Task: estimate the GGA-PBEsol result for Ru2NiSn3 in Cmmm (on the lattice of Fe2NiSn3) (remark: doubtful).
Answer: spin polarization near the Fermi level -7.70 %

Task: estimate the r²SCAN result for CeRuSbO in P4/nmm (on the lattice of CeRuAsO).
Answer: elastic stiffness c13 110.9 GPa, elastic stiffness c33 115.4 GPa, elastic stiffness c44 82.35 GPa, max. atomic spin moment m$_s$ 0.664 μB, Voigt-Reuss-Hill Poisson ratio ν$_{VRH}$ 0.303 and longitudinal wave velocity of the polycrystalline aggregate 4.757 km s⁻¹

Q: What does SevenNet-l3i5 (machine-learned potential) give for Cu$_3$SbS$_4$ in P$\bar{4}$3m, No. 215 (ordered P$\bar{4}$2m structure) (remark: doubtful: a label or description may not fit the structure that was computed)?
A: The atomic volume is 19.9 A^3/atom.
Experimentally, Cu3SbS4 (I-42m) has a volume of 19.49 Å³/atom (diffraction).

Q: What does r2SCAN+D3(BJ) give for Lu3Cu3SeS5 in P31m?
A: The electron band mass is 0.78 m₀.

Q: What does r²SCAN give for Ru$_2$Al$_3$ in I4/mmm, No. 139 (+1.5% strain along [100], no Poisson relaxation) (remark: doubtful: the average over energy may be far from the value at the Fermi level itself, and can even change the other way)?
A: The near-Fermi-level density of states (DOS, window half-width ≈ 0.2 eV) is 0.231 states/eV per atom.

Q: What does MACE-MPA-0 (machine-learned potential) give for VNi$_5$Cu$_2$ in I4/mmm, No. 139?
A: The formation energy per atom is -0.13 eV per atom.

Q: What does r²SCAN give for Ga$_2$Al$_{10}$AsP$_7$Sb$_4$ in Cm, No. 8?
A: The calculated band gap E$_g$ is 0.00 eV.

Q: What does r²SCAN give for In4GaAs3Sb2 in Imm2?
A: The formation energy per atom is -0.06 eV per atom.

Q: What does PBEsol+DMFT give for TiCoPtAl in F$\bar{4}$3m, No. 216 (+2.4% strain along [001], no Poisson relaxation)?
A: The max. long-lived d moment (PM state) is 1.196 μB and the largest unscreened (instantaneous) d-shell local moment is 1.641 μB.

Task: estimate the LDA result for Ba$_2$SrMgTe$_4$ in P2/m, No. 10.
Answer: directionally averaged hole effective mass (harmonic mean) 0.291 m₀

Q: What does LC-ωPBE give for rhombohedral bismuth ferrite (+1.8% shear deformation between [0001] and [11$\bar{2}$0])?
A: The calculated band gap E$_g$ is 8.56 eV.

Q: What does optPBE-vdW give for La2Ir3CuIn4 in P-4m2?
A: The near-Fermi-level density of states (DOS, window half-width ≈ 0.2 eV) is 0.667 states/eV per atom.